Calculated properties

We ran N12-SX on In_Sc in Sc2MnS4 (I41/amd, tetragonal) (1 out of 8) (remark: not the ground state) and found that its calculated largest energy gap near the Fermi level is 1.694 eV, its calculated energy separation between the highest filled and lowest empty states is 1.694 eV, its total magnetic moment per cell is 20 μB and its maximum site-projected spin moment is 4.274 μB.
When undoped Al2O3 (phase not stated) is measured, the band gap is 9.0 eV (approximate). We ran DSH on N_O (site 8 of 9) in aluminum oxide (Al2O3) (Pm, monoclinic) (1 out of 18) (remark: doubtful) and found that its calculated largest energy gap near the Fermi level is 6.181 eV.
Experimentally, undoped Bi4Si3O12 (I-43d) has an optical gap of 4.35 eV (single crystal, transmission cut-off wavelength). We ran r²SCAN on Mg_Si in eulytite (bismuth orthosilicate) (1 out of 6) and found that its calculated largest energy gap near the Fermi level is 4.080 eV and its calculated energy separation between the highest filled and lowest empty states is 0.057 eV.
When Ti_Sc (site 2 of 3) in Sc3In2AlN6 (Pmm2, orthorhombic) (1 out of 12) is calculated with HSE (remark: doubtful: a missing or small moment may come from starting with too little spin, or none), the calculated largest energy gap near the Fermi level is 2.122 eV, the total magnetic moment per cell is 0.000 μB and the maximum site-projected spin moment is 0.001 μB.
We ran optB86b-vdW on In_Tl in Tl2ZrBr6 (R-3, rhombohedral) (1 out of 8) and found that its calculated largest energy gap near the Fermi level is 2.336 eV and its calculated energy separation between the highest filled and lowest empty states is 2.336 eV.
We ran GGA-PBEsol on neutral V_Te (next to 6 Pb) in SrPb2Te3 (P-3m1, trigonal) (24-atom simulation cell) and found that its calculated largest energy gap near the Fermi level is 0.676 eV and its calculated energy separation between the highest filled and lowest empty states is 0.676 eV.
We ran HSE on neutral v_P in ZnPVO5 (C2/c, monoclinic) (32-atom simulation cell) and found that its calculated largest energy gap near the Fermi level is 1.324 eV, its calculated energy separation between the highest filled and lowest empty states is 1.161 eV, its total magnetic moment per cell is 3 μB and its maximum site-projected spin moment is 0.789 μB.
We ran DD-PBE0 on Rb2MoOBr5 (I4mm, tetragonal) and found that its calculated largest energy gap near the Fermi level is 3.630 eV, its calculated energy separation between the highest filled and lowest empty states is 3.630 eV and its maximum site-projected spin moment is 0.918 μB.